DFT results

compound	symmetry	system	functional	remark	result	experiment
Al<sub>3</sub>Ag<sub>3</sub>Co<sub>2</sub>	P4/mmm, no. 123	at 7.5 GPa	LDA	-	volume 13.0 Å³/atom	-
Sn<sub>3</sub>Pd<sub>12</sub>Sb	Fmm2, no. 42	-	r2SCAN	doubtful: it includes the strain energy of another functional's geometry	formation energy -0.45 eV/atom	-
C<sub>3</sub>H<sub>2</sub>F<sub>6</sub>O<sub>4</sub>S<sub>2</sub>	P2<sub>1</sub>, no. 4	at 4 GPa	rVV10	-	volume 10.4 Å³/atom	C3H2F6O4S2 (P21) at ambient pressure: volume = 13.13 Å³/atom (294 K, diffraction)
Bi<sub>2</sub>InCo<sub>2</sub>	P2<sub>1</sub>/m, no. 11	-	PET-OMat-S (machine-learned potential)	-	bulk modulus 69 GPa	-
PdPtNi4B2	Amm2	-	HSE06	doubtful: it relaxed to a cell whose proportions differ from the given one's by over 8%	theoretical band gap 0.00 eV	-
InAlCu<sub>4</sub>Sc<sub>6</sub>	Cmmm, no. 65	-	PET-OMat-S (machine-learned potential)	-	energy relative to the I4/mmm order -3.213 meV/atom	-
Ti<sub>2</sub>SrPbO<sub>6</sub>	P4/mmm, no. 123	at 4 GPa	mBJ	doubtful	hole mass (harmonic mean over directions) 0.949 m_e	-
ZnCu<sub>2</sub>SiS<sub>3</sub>Te	P1, no. 1	-	evGW0@r2SCAN	-	theoretical band gap 1.44 eV	-
Ir<sub>3</sub>Te<sub>4</sub>	R-3m, no. 166	-	PET-OMat-S (machine-learned potential)	-	volume 23.9 Å³/atom	-
Ne	Fm-3m, no. 225	-	HSE06+D3	-	mean electron effective mass 0.76 m_e	Ne (solid, Fm-3m): electron mass = 0.5 m_e (from Wannier series of Xe impurity, impurity exciton spectra)
FeBr<sub>4</sub>	I-42m, no. 121	-	r2SCAN+D3(BJ)	-	density of states within about 0.2 eV of the Fermi level 0.827 states/eV per atom; spin polarisation near the Fermi level 96.04 %; largest spin moment on one atom 3.540 μB	-
C<sub>10</sub>H<sub>10</sub>O<sub>2</sub>S<sub>2</sub>	C2/c, no. 15	-1.5% biaxial strain in the (010) plane	HSE06+D3	-	mean electron effective mass 2.61 m_e	-